First-principles data

Task: estimate the DFT-r2SCAN result for In2O3 (space group P3121) (-1% biaxial strain in the (11-20) plane).
Answer: ε⊥ (normal to the (112̄0) plane) 0.924 %

Q: What does DFT-PBE give for ZrWGe2 (space group P-6m2)?
A: The ΔEf is 0.0 eV per atom.

Q: What does DFT-HSE06 give for ZnHgSSe (space group Pmm2)?
A: The theoretical minimum direct energy gap is 1.076 eV.

Q: What does DFT-PBEsol give for ordered In₀.₅Al₀.₅ (space group R3̄m)?
A: The V/N is 21 A^3/atom.

Q: What does DFT-PBEsol give for rock-salt HfC (space group Fm3̄m) (uniaxial strain ∥ [001]: -2%)?
A: The wavenumber of the lowest-lying optical phonon at the Brillouin zone centre (negative if imaginary) is 440.2 cm-1.

Q: What does PBE+D3(BJ) give for InCuO (space group C2/c)?
A: The ΔEf is -0.4 eV per atom.

Task: estimate the DFT-PBEsol result for SnSi4Ge5 (space group I-4) (+0.5% uniaxial strain along [001]).
Answer: electron band mass 0.26 m_e

Task: estimate the DFT-PBEsol result for ordered Mg₀.₂Cd₀.₄Zn₀.₄Te (space group Imm2) ((001) in-plane biaxial strain of +1%).
Answer: V/N 32 A^3/atom

Task: estimate the PBE0@PBE result for a 2D form of BiSbSeTe₂ (biaxially strained in plane by -1.5%).
Answer: theoretical minimum direct energy gap 2.021 eV

Experimentally, AlH3 (hexagonal, R-3c) has a formation enthalpy of -2.75 kcal/mol, or -0.0298 eV/atom (298 K).
Q: What does PBE+D3(BJ) give for AlH₃ (space group Cmcm) (remark: doubtful: it includes the strain energy of another functional's geometry)?
A: The ΔEf is 0.0 eV per atom.

Task: estimate the HSE06@PBE result for Ge₃N₄ (space group P31c).
Answer: theoretical minimum direct energy gap 3.743 eV

Task: estimate the DFT-r2SCAN result for a 2D form of TaSe₂ (biaxially strained in plane by +1.2%).
Answer: near-Fermi-level density of states (DOS, window half-width ≈ 0.2 eV) 0.789 states/eV per atom, elastic strain energy 3.735 meV atom⁻¹ and average in-plane stress σ2D (+ tensile, − compressive) 1.638 N/m

As measured, Y2O3 (Ia-3) has a volume of 14.90 Å³/atom (295 K, diffraction).
Q: What does MACE-MPA-0 (machine-learned potential) give for cubic Y₂O₃?
A: The V/N is 15 A^3/atom.

Q: What does PET-OMat-S (machine-learned potential) give for Pd₃Fe (space group C2/m)?
A: The VRH shear modulus G is 72.94 GPa, the Young's modulus (Voigt–Reuss–Hill average) is 186.3 GPa, the Poisson's ratio (Voigt–Reuss–Hill average) is 0.277, the longitudinal wave speed cL in a polycrystal is 4.617 km/s, the transverse acoustic velocity vT in polycrystalline form is 2.564 km/s and the θD from elastic constants is 352.5 K.

Task: estimate the DFT-PBE result for YSc₂AlN₄ (space group I4̄m2).
Answer: ΔEf -1.5 eV per atom

As measured, YTaO4 (C2/c) has a band gap of 5.0 eV (transmittance).
Q: What does DFT-PBE give for M'-YTaO4 (space group P2/c)?
A: The theoretical minimum direct energy gap is 4.385 eV.

Task: estimate the PBE+D3(BJ) result for SnPtS₄ (space group P2/m).
Answer: ΔEf -0.5 eV per atom

Task: estimate the RPBE result for InGa₂As₃ (space group I4̄m2) ((001) in-plane biaxial strain of +1.6%).
Answer: V/N 27 A^3/atom

Task: estimate the DFT-PBE result for HfSn₃O₈ (space group Pm) (uniaxial strain ∥ [100]: -0.8%).
Answer: V/N 19 A^3/atom

Q: What does DFT-PBE give for ordered Ba₀.₅Sr₀.₅NbO₃ (space group P4/mmm) (remark: doubtful: it includes the strain energy of another functional's geometry)?
A: The ΔEf is -2.8 eV per atom.

Task: estimate the DFT-HSE06 result for AgBiO₂ (space group R3̄m).
Answer: theoretical band gap 1.8 eV

In the lab, ZnGeN2 (Pna21) at ambient pressure shows a volume of 11.40 Å³/atom (diffraction).
Task: estimate the PET-OMat-S (machine-learned potential) result for ZnGeN₂ (space group Ima2) (under 15 GPa pressure).
Answer: V/N 12 A^3/atom

Task: estimate the DFT (LDA) result for Si₂GeO₆ (space group C222) ((001) in-plane biaxial strain of +2%).
Answer: elastic strain energy 3.767 meV atom⁻¹ and avg. in-plane stress (+ = tension) 2.254 GPa

Task: estimate the MACE-MPA-0 (machine-learned potential) result for Ti₃GeO₈ (space group Cmmm) ((010) plane strained biaxially by +2.4%, remaining dimensions unchanged).
Answer: elastic strain energy 20.00 meV atom⁻¹ and avg. in-plane stress (+ = tension) 12.11 GPa